DFT results

## rhombohedral BiCl12Cs4Sb (R-3m)
r2SCAN+rVV10 results
formation energy from the elements: -1.70 eV atom⁻¹

## cubic CePt4Y (F-43m)
r²SCAN results
formation energy from the elements: -1.14 eV atom⁻¹

## hexagonal AgNdPb (P63mc)
GGA-PBE results
formation energy from the elements: -0.46 eV atom⁻¹

## trigonal Fe2Ir (P-3m1)
r²SCAN results
formation energy from the elements: -0.17 eV atom⁻¹

## cubic Hg2K (Fd-3m)
r²SCAN results
formation energy from the elements: -0.24 eV atom⁻¹
experimental value: Hg2K (orthorhombic, Imma): formation enthalpy = -18.5 kcal/mol (298 K)

## Zr6Ta3Mo2C9 (I4/mmm)
r²SCAN results
formation energy from the elements: -0.72 eV atom⁻¹

## NaFeAs (P4/nmm)
r²SCAN results
formation energy from the elements: -0.41 eV atom⁻¹

## orthorhombic silicon disulfide (Fdd2)
GGA-PBE results
formation energy from the elements: -0.65 eV atom⁻¹
experimental value: SiS2 (Ibam): formation enthalpy = -250.6 kJ/mol (298 K)

## tetragonal Br5GdZn (P4/n)
r²SCAN results
formation energy from the elements: -1.62 eV atom⁻¹

## orthorhombic BiCa2NSr (Pmma)
r²SCAN results
formation energy from the elements: -1.16 eV atom⁻¹

## orthorhombic antimony phosphate (Fddd)
r²SCAN results
formation energy from the elements: -1.98 eV atom⁻¹

## rock-salt thallium bromide (Fm-3m)
r²SCAN results
formation energy from the elements: -0.97 eV atom⁻¹
experimental value: TlBr (Pm-3m): formation enthalpy = -173.2 kJ/mol (298.15 K)

## Cs2TlBiCl6 (Fm-3m)
r²SCAN results
formation energy from the elements: -1.66 eV atom⁻¹

## tetragonal La2SnTe3 (P-4m2)
GGA-PBEsol results
formation energy from the elements: -1.33 eV atom⁻¹

## Li3YCl6 (R3)
r2SCAN+rVV10 results
formation energy from the elements: -2.34 eV atom⁻¹

## Fe4HfN5 (R3m)
r²SCAN results
formation energy from the elements: -0.49 eV atom⁻¹

## RhSb3 (Im-3)
GGA-PBE results
formation energy from the elements: -0.39 eV atom⁻¹
experimental value: formation enthalpy = -140 kJ/mol (give or take 0.022, by direct synthesis calorimetry)

## rhombohedral GeOTe2Th (R-3m)
r2SCAN+rVV10 results
formation energy from the elements: -1.61 eV atom⁻¹

## rhombohedral LuN3W (R3c)
r2SCAN+rVV10 results
formation energy from the elements: -1.21 eV atom⁻¹

## orthorhombic N3O3Te8Th6 (Amm2)
r2SCAN+rVV10 results
formation energy from the elements: -2.05 eV atom⁻¹

## rhombohedral Cu3FeO8Pd (R3m)
r²SCAN results
formation energy from the elements: -0.73 eV atom⁻¹

## RbK2Mo3As3 (P21/m)
r²SCAN results
formation energy from the elements: -0.36 eV atom⁻¹

## rhombohedral BiO6Tb3 (R3)
r²SCAN results
formation energy from the elements: -3.17 eV atom⁻¹

## NaGdTiO4 (P4/nmm)
r²SCAN results
formation energy from the elements: -3.21 eV atom⁻¹

## tetragonal Pd2Zr (I4/mmm)
r²SCAN results
formation energy from the elements: -0.79 eV atom⁻¹

## monoclinic vanadium pentoxide (C2/m)
r²SCAN results
formation energy from the elements: -2.44 eV atom⁻¹
experimental value: V2O5 (orthorhombic, Pmmn): formation enthalpy = -1558 kJ/mol, or -2.307 eV/atom (298 K)

## rhombohedral Cl6CoV (R-3)
r2SCAN+U+rVV10 results
formation energy from the elements: -1.09 eV atom⁻¹

## trigonal InO8RbW2 (P-3m1)
HSE results
formation energy from the elements: -2.09 eV atom⁻¹

## tetragonal La438 (I4/mmm)
r2SCAN+rVV10 results
formation energy from the elements: -2.76 eV atom⁻¹

## monoclinic Cl4La2O (P21/m)
r2SCAN+rVV10 results
formation energy from the elements: -3.12 eV atom⁻¹

## elpasolite cesium silver antimony chloride
r2SCAN+rVV10 results
formation energy from the elements: -1.59 eV atom⁻¹

## orthorhombic Ba2O14Sr2Zr5 (Cmmm)
r²SCAN results
formation energy from the elements: -3.56 eV atom⁻¹